Simulation summary

[HSE06] Ca3IrIn3Ge2 (calcium iridium indium germanide) [#189]: electronic DOS in a window of about ±0.2 eV centered on the Fermi energy = 0.526 states/eV per atom
[vdW-DF-cx] Pd2PtGe2 (palladium platinum germanide) [#36], (010) face, film thickness 20.4 Å (remark: doubtful: it includes the strain energy of another functional's geometry): surface energy σ = 1.33 J/m2
[PBEsol] SrInP (strontium indium phosphide), (100) film, around 7 Å in thickness, indices relative to the ordered structure's axes: workfunction = 3.72 eV
[vdW-DF2] Au4Zn [R-3m], (10-11) surface, 10.0 Å film: electronic DOS in a window of about ±0.2 eV centered on the Fermi energy = 0.299 states/eV per atom
[PBE0] NbVI6 [P-31m] (remark: doubtful): calculated largest energy gap near the Fermi level = 1.714 eV, calculated ε(lowest unoccupied) − ε(highest occupied) = 1.714 eV
[PBEsol] Hf5Fe4Al [P4/mmm], (101) surface, 12.2 Å film: electronic DOS in a window of about ±0.2 eV centered on the Fermi energy = 0.810 states/eV per atom, highest spin moment of any atom = 2.082 μB
[r2SCAN] Rb2CdPb [Cmcm], neutral Rb vacancy, 32-atom cell: average nearest-neighbor outward relaxation at the defect site = -0.060 Å, largest host-atom relaxation distance = 0.736 Å
[r2SCAN+rVV10] Mn3Ru2CoAs3 (manganese ruthenium cobalt arsenide) [#38], (010) face, film thickness 22.0 Å (remark: doubtful: it includes the strain energy of another functional's geometry): surface energy σ = 1.80 J/m2
[HSE06] Y6ScGaN8 (yttrium scandium gallium nitride) [#166]: calculated largest energy gap near the Fermi level = 1.249 eV, calculated ε(lowest unoccupied) − ε(highest occupied) = 1.249 eV
[optB88-vdW] cubic Y2O3 [Ia-3], V substituting for Y (site 1 of 2), 1 in 16: calculated largest energy gap near the Fermi level = 2.547 eV, calculated ε(lowest unoccupied) − ε(highest occupied) = 0.000 eV; vs measured: undoped Y2O3 (cubic, Ia-3): band gap = 5.6 eV
[rev-vdW-DF2] Mo3Re2S10 (molybdenum rhenium sulfide) [#8], sheet, thickness 1 layer: E_vac − E_VBM = 4.60 eV
[PBEsol] Ge2MgP4Zn [#82]: conduction-band effective mass = 0.21 m₀
[HSE06+D3(BJ)] demicheleite-(Cl) (BiClS), Bi-site Mg, 1 in every 8 substituted: calculated largest energy gap near the Fermi level = 2.235 eV, calculated ε(lowest unoccupied) − ε(highest occupied) = 0.000 eV; vs measured: undoped BiClS (Pnma): band gap = 1.89 eV (experimental value quoted from Springer Materials)
[PBE0] Re2SeTe3 [#2]: calculated largest energy gap near the Fermi level = 1.545 eV, calculated ε(lowest unoccupied) − ε(highest occupied) = 1.545 eV
[PBEsol+DMFT] Ni-Cu compound Ni4Cu [#87]: maximum PM-phase persistent d-shell moment = 0.305 μB, largest unscreened (instantaneous) d-shell local moment = 1.024 μB, mass enhancement factor = 2.227
[SCAN+rVV10] SrPdSi (strontium palladium silicide) [#198], Pd-site Pt, 1 in every 16 substituted: electronic DOS in a window of about ±0.4 eV centered on the Fermi energy = 0.282 states/eV per atom
[PBEsol] Cd2HgS2Te [#44], (010) face, film thickness 12.9 Å: E_vac − E_VBM = 5.11 eV
[r2SCAN] Ti-Nb-Mo compound TiNb2Mo3 [#35], (100) face, film thickness 9.5 Å: average nearest-neighbor distance ⟨dNN⟩ = 2.623 Å, geometric slab thickness excluding atomic radii = 7.911 Å, shortest interatomic contact = 2.436 Å
[SevenNet-l3i5 (machine-learned potential)] Mn-Co-Zn compound MnCo5Zn2 [#139]: V/N = 11.7 Å^3/atom
[r2SCAN] NaNpCO5 [Pmn21]: magnetic moment per atom = 0.25 Bohr magnetons per atom
[HSE06] Co2GeSi [#146]: calculated ε(lowest unoccupied) − ε(highest occupied) = 0.000 eV
[r2SCAN] GeMn2Sc2Si [#31] (remark: not the ground state): ρ = 4.834 g/cc, average nearest-neighbor distance ⟨dNN⟩ = 2.629 Å, unit-cell edge length a = 3.878 Å, b = 6.769 Å, cell parameter along the c axis = 7.864 Å, average distance between Si and its 9 nearest neighbours = 2.696 Å
[r2SCAN] Fe2Co4CGe2 [I4/mmm], (101) surface, 4.1 Å film: electronic DOS in a window of about ±0.2 eV centered on the Fermi energy = 0.540 states/eV per atom, spin polarization near EF = -33.94 %, highest spin moment of any atom = 2.654 μB
[PET-OMat-S (machine-learned potential)] Zr3AuN (zirconium gold nitride) [#221]: longitudinal sound speed in the polycrystalline material = 5.204 km/s, polycrystalline transverse sound velocity = 2.695 km/s, Debye temperature from elastic wave velocities = 344.6 K